First-principles data

compound & symmetry & system & method & remark & result & measured \\
\hline
CuPSe & No. 62 & Ni at the Cu position (NiCu), 1 in 8 & r2SCAN meta-GGA & - & electronic DOS in a window of about ±0.4 eV centered on the Fermi energy 0.268 states/eV per atom & - \\
Li2HgSiSe4 & I-42m & (100) surface, 11.4 Å film & HSE12 & - & theoretical energy gap 2.42 eV & - \\
MgZnTe2 & Pna21 & (010) surface, 13.3 Å film & HISS & doubtful: it includes the strain energy of another functional's geometry & surface formation energy 0.30 J/m² & - \\
LaRhAl$_{5}$ & No. 123 & neutral vacant La site (VLa), 28-atom cell, from the pure elements & DFT (PBEsol) & doubtful & E$_{f}$ 3.32 eV & - \\
CuIn$_{4}$(001) slab & No. 125 & 5.8 Å film & HSE06 hybrid DFT & doubtful & WF 4.01 eV & - \\
FeF$_{3}$ & No. 141 & Mn at the Fe position (MnFe), 1 in 8 & GAM & - & total magnetic moment per cell 1 μB; maximum local spin moment 4.168 μB & - \\
D022 VAl$_{3}$ & - & Au at the vanadium position (Au$_\text{V}$), 20% Au & HSE06 hybrid DFT & - & electronic DOS in a window of about ±0.4 eV centered on the Fermi energy 0.254 states/eV per atom & - \\
BaPt4Si4 & I4/m & (100) surface, 8.4 Å film & HSE06 hybrid DFT & - & electronic DOS in a window of about ±0.2 eV centered on the Fermi energy 0.288 states/eV per atom & - \\
TiMoS$_{2}$Se$_{2}$ & No. 156 & Br at the S position (BrS) (next to 3 Ti), 1 in 8 & HSE06+D3(BJ) & doubtful: it includes the strain energy of another functional's geometry & energy of substitution 0.10 eV & - \\
TaNb$_{14}$Mo & No. 123 & neutral interstitial N (N$_\text{i}$), 32-atom cell, from the pure elements & SevenNet-0 (machine-learned potential) & - & E$_{f}$ -1.79 eV & - \\
TiTaCo2Ni4 & Pmm2 & - & r2SCAN meta-GGA & - & electronic DOS in a window of about ±0.4 eV centered on the Fermi energy 0.647 states/eV per atom; spin polarisation in the vicinity of the Fermi level -43.01 %; maximum local spin moment 1.604 μB & - \\
BiSe$_{2}$ & No. 2 & - & r2SCAN+D3(BJ) & - & average volume per atom 29.4 Å^3/atom & - \\
chalcopyrite CdSiAs$_{2}$ & - & Be at the Cd position (BeCd), 1 in 8 & rSCAN & doubtful: it includes the strain energy of another functional's geometry & energy of substitution 0.30 eV & - \\
Ti$_{5}$Te(100) slab & No. 65 & 6.0 Å film & r2SCAN meta-GGA & - & electronic DOS in a window of about ±0.2 eV centered on the Fermi energy 1.296 states/eV per atom & - \\
Al$_{2}$Cu(010) slab & No. 11 & 9.7 Å film & r2SCAN+D4 & doubtful & electronic DOS in a window of about ±0.2 eV centered on the Fermi energy 0.275 states/eV per atom & - \\
SnS(100) slab & No. 87 & 5.5 Å film & WC & - & ionisation energy 4.84 eV & SnS (orthorhombic (GeS-type, Pnma)): ionisation energy 4.87 eV ((100) face, XPS secondary cut-off) \\
CuInS2 & Pna21 & (010) surface, 11.6 Å film & r2SCAN meta-GGA & - & surface formation energy 0.50 J/m² & - \\
In$_{6}$GaP$_{3}$Sb$_{4}$ & No. 8 & - & DFT (PBEsol) & - & formation energy from the elements -0.09 eV/atom & - \\
TlAt & Fm-3m & (001) surface, 7.0 Å film & DFT-LDA & doubtful: it includes the strain energy of another functional's geometry & surface formation energy 0.12 J/m² & - \\
SrPb3Cu2O4F4 & Amm2 & - & SevenNet-l3i5 (machine-learned potential) & - & G$_{H}$ 28.09 GPa; modulus of elasticity (Hill average) 74.01 GPa; highest Gamma-point phonon wavenumber of the calculated cell 380.7 cm^-1; mixing enthalpy with respect to I4/mmm Sr$_{2}$CuO$_{2}$F$_{2}$ and I4/mmm Pb$_{2}$CuO$_{2}$F$_{2}$ -6.383 meV per atom; ν$_{VRH}$ 0.317; longitudinal wave velocity of the polycrystalline aggregate 3.743 km/s & - \\
IrNi5 & P-62m & neutral Ir vacancy, 36-atom cell & BEEF-vdW & - & electronic DOS in a window of about ±0.4 eV centered on the Fermi energy 1.501 states/eV per atom; spin polarisation in the vicinity of the Fermi level -52.16 %; total magnetic moment per cell 24.08 μB; maximum local spin moment 0.817 μB & - \\
Fe6IrAl & C2/m & - & HSE06 hybrid DFT & - & theoretical energy gap 0.00 eV & - \\
Fe$_{3}$Ni(0001) slab & No. 166 & 4.8 Å film & HSE06 hybrid DFT & - & WF 3.91 eV & - \\
NiAu$_{2}$In(100) slab & No. 139 & 6.1 Å film & DFT-LDA & - & electronic DOS in a window of about ±0.2 eV centered on the Fermi energy 0.638 states/eV per atom & - \\